Computed values

crystal; space group; method; result; measured
L12 LaPd3; Pm-3m, #221; PBE; lattice parameter along the a axis 4.229 angstrom; a = 4.228 Å (diffraction)
gallium trifluoride; R-3c, #167; PBEsol; "lattice parameter along the a axis 4.987 angstrom; unit-cell parameter c 13.119 angstrom"; a = 5, c = 12.97 Å (VF3 type)
Tl6SeI4; P4/mnc; PBE+D3; "lattice parameter along the a axis 9.164 angstrom; unit-cell parameter c 9.712 angstrom"; a = 9.178, c = 9.675 Å (diffraction)
xenotime yttrium orthophosphate; I41/amd, #141; B3LYP; "lattice parameter along the a axis 6.956 angstrom; unit-cell parameter c 6.059 angstrom"; a = 6.89, c = 6.04 Å (xenotime)
LiV3O8; P21/m; AM05; "lattice parameter along the a axis 6.847 angstrom; b 3.551 angstrom; unit-cell parameter c 11.764 angstrom; lattice angle β 104.96 deg"; -
magnesium silicide; Fm-3m, #225; optB88-vdW; lattice parameter along the a axis 6.351 angstrom; a = 6.339 Å (cubic C1)
rocksalt potassium hydride; -; LDA; lattice parameter along the a axis 5.470 angstrom; a = 5.7 Å (B1)
GdIr2; Fd-3m; r²SCAN+D3; lattice parameter along the a axis 7.532 angstrom; a = 7.55 Å (diffraction)
magnesium tetraboride; Pnma, #62; vdW-DF3-opt2; "lattice parameter along the a axis 5.475 angstrom; b 4.388 angstrom; unit-cell parameter c 7.383 angstrom"; a = 5.464, b = 4.428, c = 7.472 Å (diffraction, on the paper's own axes)
β1-trinickel silicide; -; r²SCAN+D4; lattice parameter along the a axis 3.454 angstrom; a = 3.507 Å (Cu3Au type)
rutile manganese difluoride; P42/mnm, #136; revTPSS; "lattice parameter along the a axis 4.899 angstrom; unit-cell parameter c 3.306 angstrom"; a = 4.874, c = 3.311 Å (diffraction)
K2EuSiSe5; P21/c, #14; PBE+D3; "lattice parameter along the a axis 11.587 angstrom; b 9.733 angstrom; unit-cell parameter c 8.763 angstrom; lattice angle β 90.92 deg"; -
boron antimonide; F-43m, #216; AM05; lattice parameter along the a axis 5.220 angstrom; -
B2 ScPt; -; optB86b-vdW; lattice parameter along the a axis 3.277 angstrom; a = 3.268 Å
C15 GdFe2; -; PBEsol; lattice parameter along the a axis 7.117 angstrom; a = 7.367 Å (as prepared, not degassed, possible hydrogen contamination)
La4Cu6MnS10; P-1, #2; vdW-DF2; "lattice parameter along the a axis 6.881 angstrom; b 7.590 angstrom; unit-cell parameter c 9.118 angstrom; α 83.86 deg; lattice angle β 74.60 deg; angle between the a and b axes 88.85 deg"; -